Sc4RhPt2Pd (space group R-3m) | MACE-MPA-0 (machine-learned potential) | mean atomic volume: 17.7 Å^3/atom
Au5Ag4Sb (space group P3m1), at 8 GPa | SOGGA | mean atomic volume: 18.4 Å^3/atom
Ni₂BC (space group Pm, #6) | PET-OMat-S (machine-learned potential) | mean atomic volume: 8.1 Å^3/atom
cadmium zirconate (space group Pnma, #62) | SOGGA | mean atomic volume: 12.5 Å^3/atom
C₈H₆F₄ (space group P-1, #2) | r²SCAN+D4 | mean atomic volume: 9.3 Å^3/atom
Ti4Mn3Rh (space group P4/mmm), -3% uniaxial strain along [110] | MACE-MPA-0 (machine-learned potential) | mean atomic volume: 13.5 Å^3/atom
Mn₅WHf₄ (space group P4/mmm, #123) | DFT (r2SCAN) (remark: doubtful) | mean atomic volume: 15.4 Å^3/atom
zinc germanium phosphide (space group Aem2, #39) | DFT (r2SCAN) | mean atomic volume: 20.0 Å^3/atom [measured: ZnGeP2 (I-42d): volume = 20.05 Å³/atom (diffraction)]